Simulation summary

compound  space group  case  method  remark  result  expt.
wurtzite ZnSe(11-20)  P63mc  6.0-Å-thick slab  DFT (PBE)  doubtful: it includes the strain energy of another functional's geometry  surface energy 0.29 J m⁻²  ZnSe (F-43m): surface energy = 0.6 J/m² ((110) face, fracture energy, fracture experiments)
GeSiO4  C2221  neutral Si-on-Ge antisite, 24-atom cell  DFT (PBE)  -  theoretical maximum gap around the Fermi energy 4.760 eV; theoretical HOMO-LUMO gap 4.760 eV  -
AlCl3  C2/m  sheet, 3 layers  optB88-vdW  -  cleavage energy E_cl 0.30 J m⁻²  -
α-cristobalite SiO2  P41212  (100) surface, 7.6 Å film  PBE+D3  -  conduction band minimum below the vacuum level 2.55 eV  SiO2 (amorphous): electron affinity = 0.9 eV (300 K, approximate)
MgCdTe2(110)  I-42d  11.4-Å-thick slab  r2SCAN meta-GGA  -  valence band maximum below the vacuum level 5.83 eV  -
YNbV5Sn6  Cmm2  -  PET-OMAD-S (machine-learned potential)  -  mean atomic volume 18.5 Å^3/atom  -
Ir4ZnAlB4  C2/m  -  PET-OMat-S (machine-learned potential)  doubtful: it relaxed to a cell whose proportions differ from the given one's by over 8%; without LO-TO splitting  maximum zone-center phonon frequency (no LO-TO splitting) 647 cm^-1  -
TiC  -  (001) film, about 9 Å thick  r2SCAN meta-GGA  -  work function φ 4.49 eV  -
GeO2  -  (0001) film, about 10 Å thick, with Se for the outermost O  HSE06 hybrid DFT  doubtful: the step to a band edge, which was taken from another method's bands, may not hold here  valence band maximum below the vacuum level 5.66 eV  -
LiOH  -  ultrathin sheet  r2SCAN meta-GGA  -  conduction band minimum below the vacuum level 0.73 eV  -
TiSi  Cmmm  Sc_Ti center, substituted fraction x = 1/16  DFT (PBE)  -  N(E) within ~0.4 eV of E_F 0.610 states/eV per atom  -
rhombohedral Sb(0001)  -  3.7-Å-thick slab  DFT-LDA  -  theoretical electronic band gap 0.92 eV  bulk Sb (amorphous): band gap = 0.1 eV
Cd2HgCl6  C2/m  ultrathin sheet, layer count 2  PET-OMat-S+D3(BJ) (machine-learned potential)  -  cleavage energy E_cl 0.20 J m⁻²  -
cubic Ag2O  Pn-3m  -  r2SCAN meta-GGA  -  theoretical electronic band gap 0.29 eV  band gap = 1.2 eV (approximate value)
ilmenite ZnSnO3  -  -  DFT-LDA  -  theoretical direct band gap 1.320 eV  band gap = 3.7 eV (powder, optical absorption)
MgCdZnHgTe4  Aem2  -  GLLB-SC  -  directional harmonic mean hole mass ⟨1/m_h*⟩⁻¹ 0.222 m_0  -
YSc4N5(001)  I4/m  4.6-Å-thick slab  DFT-LDA  -  conduction band minimum below the vacuum level 3.11 eV  -
RhCo2Ni  Pmm2  -  DFT-LDA  -  N(E) within ~0.4 eV of E_F 1.242 states/eV per atom; electron spin polarization in an energy window around E_F -33.62 %; maximum local spin moment 1.770 μ_B  -
SrNiO2(001)  Cmcm  3.7-Å-thick slab  DFT (PBEsol)  -  surface energy 1.05 J m⁻²  -
In2AlGaO6  Pm  -  PBE+D3(BJ)  doubtful  directional harmonic mean hole mass ⟨1/m_h*⟩⁻¹ 1.997 m_0  -
LiNbO3-type LiTaO3  -  Ru_Ta center, substituted fraction x = 1/8  r2SCAN+D3(BJ)  -  net spin magnetisation per cell 3 μ_B; maximum local spin moment 1.501 μ_B  -
BiSbSe2Te  R3m  ultrathin sheet, layer count 2  HSE06 hybrid DFT  -  theoretical electronic band gap 0.94 eV  bulk BiSbSe2Te (alloy, R-3m): band gap = 0.26 eV (5 K, onset of infrared transmittance)
HfZr2N3(110)  I4/mmm  4.6-Å-thick slab  r2SCAN meta-GGA  doubtful: it includes the strain energy of another functional's geometry  surface energy 1.63 J m⁻²  -
InGa3S4  P3m1  Ge_Ga center (site 3 of 3), with 16.7% germanium  r2SCAN+D3(BJ)  -  theoretical maximum gap around the Fermi energy 0.594 eV; theoretical HOMO-LUMO gap 0.000 eV  -
WMoSi4  C2/m  neutral Si vacancy (next to 3 Mo, 5 Si and 2 W), 36-atom cell  DFT (PBE)  -  N(E) within ~0.4 eV of E_F 0.297 states/eV per atom  -
thortveitite-type Cd2As2O7  C2/m  N_O center (site 2 of 3), substituted fraction x = 1/21  HSE06@PBE  doubtful  theoretical maximum gap around the Fermi energy 2.079 eV  -
TiPtSe2Te2  Pm  Br substituting for Te (next to 1 Pt and 2 Ti), 1 in 8  PBE+D3(BJ)  -  a 5.957 Å; lattice parameter b 3.716 Å; unit-cell parameter c 6.184 Å; average distance from the dopant site to its 3 nearest neighbors 2.798 Å; volume change per atom 0.412 %  -
NaGaSe2(101)  I4/mcm  9.9-Å-thick slab  PBE+D3(BJ)  -  valence band maximum below the vacuum level 5.37 eV  -
HfGeO4  Cmmm  -  DFT (PBEsol)  -  orientationally averaged electronic relative permittivity ε_r,∞ 4.648; directionally averaged long-wavelength refractive index 2.156  -
Pb4TeSe3  Pm-3m  -  DFT (PBEsol)  -  mixing enthalpy with respect to Fm-3m PbTe and Fm-3m PbSe 27.67 meV atom⁻¹  -
TiNiSi4(11-20)  R-3m  5.5-Å-thick slab  DFT (PBEsol)  -  N(E) within ~0.2 eV of E_F 0.590 states/eV per atom  -
LaYTa2O8  P2  V_O^× center (site 2 of 4), 24-site supercell  DFT (PBE)  -  theoretical maximum gap around the Fermi energy 2.631 eV; theoretical HOMO-LUMO gap 1.063 eV  -